Computed values

- Ag2GeMoN4 in I-4: DFT-HSE06 crystallographic density D_x 6.670 g/cm3, mean NN distance 1.976 Å, lattice parameter a 5.030 Å, lattice parameter c 8.665 Å, average nearest-neighbor distance at the 4-coordinate Ag site 2.386 Å
- In2Te5 in I4/m: DFT-r2SCAN crystallographic density D_x 5.699 g/cm3, mean NN distance 2.864 Å, lattice parameter a 8.254 Å, lattice parameter c 7.422 Å, average distance from Te to its 3 nearest neighbors 2.933 Å
- monoclinic Mo5W in C2/m: DFT-PBEsol crystallographic density D_x 11.93 g/cm3, mean NN distance 2.713 Å, lattice parameter a 9.915 Å, cell parameter along the b axis 3.131 Å, lattice parameter c 6.270 Å, conventional unit cell angle β 108.4 degrees
- orthorhombic ScZn2 in Cmmm: DFT-r2SCAN crystallographic density D_x 5.692 g/cm3, mean NN distance 2.643 Å, lattice parameter a 4.312 Å, cell parameter along the b axis 7.459 Å, lattice parameter c 3.188 Å, shortest Zn–X distance (X any atom) 2.487 Å
- tetragonal CdIn2SnN4 in I-42m: DFT-r2SCAN crystallographic density D_x 6.875 g/cm3, mean NN distance 2.118 Å, lattice parameter a 5.039 Å, lattice parameter c 9.832 Å, average nearest-neighbor distance at the 4-coordinate Sn site 2.070 Å
- triclinic InBr2Cl in P1: r2SCAN+D3(BJ) crystallographic density D_x 4.311 g/cm3, mean NN distance 2.613 Å, lattice parameter a 6.590 Å, cell parameter along the b axis 6.656 Å, lattice parameter c 7.339 Å, average nearest-neighbor distance at the 6-coordinate In site 2.639 Å
- tetragonal AgLaTiO4 in P4/nmm: DFT-HSE06 crystallographic density D_x 6.151 g/cm3, mean NN distance 2.082 Å, lattice parameter a 3.837 Å, lattice parameter c 13.15 Å, average nearest-neighbor distance at the 4-coordinate Ag site 2.374 Å; vs measured: a = 3.747, c = 13.275 Å (diffraction)
- monoclinic TaNb3P3N in Cm: DFT-r2SCAN crystallographic density D_x 8.041 g/cm3, mean NN distance 2.413 Å, lattice parameter a 11.73 Å, cell parameter along the b axis 3.161 Å, lattice parameter c 6.570 Å, conventional unit cell angle β 106.1 degrees
- trigonal Ti3Te5Se in P31m: r2SCAN+D3(BJ) crystallographic density D_x 6.047 g/cm3, mean NN distance 2.662 Å, lattice parameter a 6.477 Å, lattice parameter c 6.504 Å, average distance from Te to its 3 nearest neighbors 2.761 Å, average distance from Se to its 3 nearest neighbors 2.546 Å
- monoclinic Y5ScC4 in C2/m: DFT-r2SCAN crystallographic density D_x 4.373 g/cm3, mean NN distance 2.398 Å, lattice parameter a 19.35 Å, cell parameter along the b axis 3.580 Å, lattice parameter c 6.214 Å, conventional unit cell angle β 108.5 degrees
- WPt2 in Immm: DFT-PBEsol crystallographic density D_x 21.22 g/cm3, mean NN distance 2.718 Å, lattice parameter a 2.763 Å, cell parameter along the b axis 3.933 Å, lattice parameter c 8.263 Å, average nearest-neighbor distance at the 12-coordinate Pt site 2.769 Å
- rhombohedral ordered Cd0.2Hg0.8S0.6Te0.4 in R3m: DFT-r2SCAN crystallographic density D_x 7.107 g/cm3, mean NN distance 2.636 Å, lattice parameter a 4.366 Å, lattice parameter c 53.75 Å, average nearest-neighbor distance at the 4-coordinate Cd site 2.784 Å